Calculated properties

1. TiCoNiSi₆ (P3m1): GGA-PBE mean density of states in a window of roughly ±0.2 eV centred on EF 0.266 states/eV per atom
2. EuIn₂Si₂ (P4mm), in the CaIn₂Si₂ lattice: GGA-PBE (remark: doubtful) mean density of states in a window of roughly ±0.2 eV centred on EF 0.356 states/eV per atom, spin polarisation near the Fermi level 44.27 %
3. Fe₂CoNi (Pmmm), uniaxial strain ∥ [010]: +0.5%: LAK mean density of states in a window of roughly ±0.2 eV centred on EF 0.777 states/eV per atom, average Fermi velocity 3.546 10⁵ m/s, spin polarisation near the Fermi level -68.29 %, highest spin magnetic moment among all atomic sites 2.891 μB
4. copper: optB88-vdW mean density of states in a window of roughly ±0.2 eV centred on EF 0.303 states/eV per atom, average Fermi velocity 11.03 10⁵ m/s
5. ZrNb₃Si₄ (Pm): GGA-PBE mean density of states in a window of roughly ±0.2 eV centred on EF 0.561 states/eV per atom
6. ThCu₂Si₂ (P4/nmm): r²SCAN mean density of states in a window of roughly ±0.2 eV centred on EF 0.248 states/eV per atom
7. ZrTiSi2 (Pmmm), at 12 GPa: PW91+SOC mean density of states in a window of roughly ±0.2 eV centred on EF 0.481 states/eV per atom, average Fermi velocity 5.200 10⁵ m/s
8. Ni2SnBi (P-6m2), on the lattice of Cu2SnBi: GGA-PBE mean density of states in a window of roughly ±0.2 eV centred on EF 0.615 states/eV per atom
9. Ga₂NAs (P3m1), in the Ga₂NP lattice: optB88-vdW mean density of states in a window of roughly ±0.2 eV centred on EF 0.129 states/eV per atom
10. B2 CaCd (Pm3̄m): r²SCAN mean density of states in a window of roughly ±0.2 eV centred on EF 0.578 states/eV per atom, average Fermi velocity 8.037 10⁵ m/s
11. RuCuAg (I4mm), +0.5% biaxial strain in the (110) plane: GGA-PBEsol mean density of states in a window of roughly ±0.2 eV centred on EF 0.884 states/eV per atom, average Fermi velocity 3.968 10⁵ m/s, energy relative to the unstrained structure 0.294 meV per atom, avg. in-plane stress (+ = tension) 0.857 GPa
12. TiFe₃O₆ (R3), +1% (0001) biaxial strain: LDA mean density of states in a window of roughly ±0.2 eV centred on EF 0.527 states/eV per atom, spin polarisation near the Fermi level -67.82 %, highest spin magnetic moment among all atomic sites 3.360 μB, energy relative to the unstrained structure 1.720 meV per atom, avg. in-plane stress (+ = tension) 2.883 GPa
13. GeSi₂C₂Sn (P3m1): rev-vdW-DF2 mean density of states in a window of roughly ±0.2 eV centred on EF 0.317 states/eV per atom
14. ZrNbF6 (Fm-3m): PBE+U mean density of states in a window of roughly ±0.2 eV centred on EF 1.074 states/eV per atom
15. Ag₂AuI₃ (P3̄m1): PW91 (remark: doubtful) mean density of states in a window of roughly ±0.2 eV centred on EF 0.210 states/eV per atom
16. purple plague (AuAl₂), uniaxial ε_[001] = +1.6%, ε⊥ = 0: GGA-PBEsol mean density of states in a window of roughly ±0.2 eV centred on EF 0.303 states/eV per atom, average Fermi velocity 10.99 10⁵ m/s, energy relative to the unstrained structure 2.099 meV per atom, axial stress under uniaxial loading (tensile positive) 2.231 GPa
17. B2 nickel monoaluminide: GGA-PBEsol mean density of states in a window of roughly ±0.2 eV centred on EF 0.414 states/eV per atom, Hill shear modulus 78.18 GPa, VRH-averaged elastic modulus E 204.1 GPa, elastic tensor component C11 223.9 GPa, elastic tensor component C12 149.7 GPa, elastic tensor component C44 128.1 GPa [expt.: shear modulus = 76 GPa, Young's modulus = 206 GPa (B2), C11 = 204.6 GPa (single crystal), C12 = 143.2 GPa (single crystal), C44 = 112 GPa (B2, single crystal, 298 K)]
18. HfZrCrN₃ (Imm2), at 2 GPa: PBE+rVV10L (remark: doubtful) mean density of states in a window of roughly ±0.2 eV centred on EF 0.424 states/eV per atom
19. simple cubic Bi (Pm-3m): GGA-PBEsol mean density of states in a window of roughly ±0.2 eV centred on EF 0.550 states/eV per atom, average Fermi velocity 17.01 10⁵ m/s, Hill shear modulus 17.56 GPa, VRH-averaged elastic modulus E 47.46 GPa, elastic tensor component C11 136.6 GPa, elastic tensor component C12 11.36 GPa [expt.: Bi (R-3m): shear modulus = 12 GPa (cast), Young's modulus = 32 GPa (in tension)]
20. DyY (P6̄m2), uniaxial strain ∥ [0001]: +2.4%: LDA mean density of states in a window of roughly ±0.2 eV centred on EF 5.938 states/eV per atom, average Fermi velocity 0.756 10⁵ m/s, spin polarisation near the Fermi level -72.27 %, highest spin magnetic moment among all atomic sites 4.600 μB, energy relative to the unstrained structure 3.761 meV per atom, axial stress under uniaxial loading (tensile positive) 1.647 GPa
21. WHfS₃Se (P3m1): GGA-PBEsol mean density of states in a window of roughly ±0.2 eV centred on EF 0.257 states/eV per atom
22. PtPb (P63/mmc): GGA-PBEsol mean density of states in a window of roughly ±0.2 eV centred on EF 0.473 states/eV per atom, average Fermi velocity 8.421 10⁵ m/s
23. WC-type molybdenum phosphide, -3% (0001) biaxial strain: revPBE mean density of states in a window of roughly ±0.2 eV centred on EF 0.365 states/eV per atom, average Fermi velocity 6.588 10⁵ m/s, energy relative to the unstrained structure 30.39 meV per atom, avg. in-plane stress (+ = tension) -11.49 GPa
24. SnGe (I4̄m2), -0.5% (110) biaxial strain: LDA mean density of states in a window of roughly ±0.2 eV centred on EF 0.410 states/eV per atom, average Fermi velocity 13.06 10⁵ m/s, energy relative to the unstrained structure 0.479 meV per atom, avg. in-plane stress (+ = tension) -0.746 GPa
25. IrCoAl₂ (P4/mmm), uniaxial strain ∥ [100]: +2.4%: GGA-PBEsol mean density of states in a window of roughly ±0.2 eV centred on EF 0.325 states/eV per atom, average Fermi velocity 3.883 10⁵ m/s, spin polarisation near the Fermi level 10.49 %, highest spin magnetic moment among all atomic sites 0.227 μB, energy relative to the unstrained structure 5.867 meV per atom, axial stress under uniaxial loading (tensile positive) 5.988 GPa
26. Zr₂Cd (I4/mmm): r²SCAN mean density of states in a window of roughly ±0.2 eV centred on EF 0.850 states/eV per atom
27. ZrTi3Si4 (Pm): GGA-PBEsol mean density of states in a window of roughly ±0.2 eV centred on EF 0.305 states/eV per atom
28. FeCoNi (P3m1), +3% uniaxial strain along [0001]: r²SCAN mean density of states in a window of roughly ±0.2 eV centred on EF 0.922 states/eV per atom, average Fermi velocity 3.328 10⁵ m/s, spin polarisation near the Fermi level -71.06 %, highest spin magnetic moment among all atomic sites 2.780 μB
29. NbMo2CN2 (P3m1): GGA-PBEsol mean density of states in a window of roughly ±0.2 eV centred on EF 0.330 states/eV per atom
30. Cr₂NbN₃ (Immm): LAK mean density of states in a window of roughly ±0.2 eV centred on EF 0.238 states/eV per atom, spin polarisation near the Fermi level -11.40 %, highest spin magnetic moment among all atomic sites 2.618 μB
31. MgYAuCd (F-43m), on the lattice of MgYAuIn: LDA mean density of states in a window of roughly ±0.2 eV centred on EF 0.529 states/eV per atom, average Fermi velocity 6.366 10⁵ m/s
32. TiTaC₂ (P6₃mc): GGA-PBE mean density of states in a window of roughly ±0.2 eV centred on EF 0.485 states/eV per atom